First-principles data

HSE run on chalcopyrite MgSnSb2 finished: theoretical Eg = 0.98 eV
r²SCAN+rVV10 run on monoclinic CaNiCo2O6 in No. 12 finished: theoretical Eg = 0.94 eV
r²SCAN+rVV10 run on rhombohedral BiSb2As in No. 160 finished: theoretical Eg = 0.00 eV
r²SCAN+rVV10 run on tetragonal Pd5TlTe2 in No. 139 finished: theoretical Eg = 0.00 eV
PBE0 run on orthorhombic KNaMg2H2F4 in No. 71 finished: theoretical Eg = 7.56 eV
r²SCAN run on hexagonal SrAl2As2 in No. 194 finished: theoretical Eg = 0.45 eV
HSEsol run on monoclinic Tc2GaAlSi2 in No. 5 finished: theoretical Eg = 1.40 eV
HSE run on NO2F in C2/c finished: theoretical Eg = 6.57 eV
G0W0 with spin-orbit coupling run on cubic ordered ZnSe0.75S0.25 in No. 215 finished: theoretical Eg = 2.79 eV
r²SCAN run on cubic Y3Pd8Sb4 in No. 225 finished: theoretical Eg = 0.00 eV
HSE run on monoclinic K2Cd2Te3 in No. 15 finished: theoretical Eg = 2.02 eV [experiment: K2Cd2Te3 (P21/c): band gap = 1.93 eV (optical)]
HSE run on trigonal BaCu2GeSe4 in No. 152 finished: theoretical Eg = 1.67 eV [experiment: band gap = 1.88 eV (powder)]
r²SCAN run on monoclinic Nd2PdPtO5 in No. 6 (remark: 4f levels left out) finished: theoretical Eg = 1.54 eV
HSE run on AgSi2AsP2 in Imm2 finished: theoretical Eg = 0.00 eV
G0W0 with spin-orbit coupling run on Be2GeSiN4 in Pmn21 finished: theoretical Eg = 6.50 eV
HSE run on rhombohedral Sr4Ga8Ge15 in No. 146 finished: theoretical Eg = 0.78 eV
DD-r²SCANH run on Al2SiO5 in Imm2 finished: theoretical Eg = 9.37 eV [experiment: Al2SiO5 (Pnma): band gap = 9.1 eV (single crystal, XPS valence edge plus core-level electron energy loss onset)]
r²SCAN run on rhombohedral GaCr12N6 in No. 148, no spin finished: theoretical Eg = 0.00 eV
r²SCAN+rVV10 run on monoclinic SnBi6Sb2Se in No. 5 finished: theoretical Eg = 0.00 eV
HSE run on monoclinic Bi2GeSe4 in No. 8 finished: theoretical Eg = 0.94 eV
r²SCAN run on LiSi2As3 in Cmc21 finished: theoretical Eg = 1.41 eV
r²SCAN run on Nd3Sc2Ga3O12 garnet (remark: 4f levels left out) finished: theoretical Eg = 3.94 eV
r²SCAN run on ilmenite FeTiO3 in No. 148 finished: theoretical Eg = 0.08 eV
HSE run on rhombohedral TlInO2 in No. 166 finished: theoretical Eg = 1.35 eV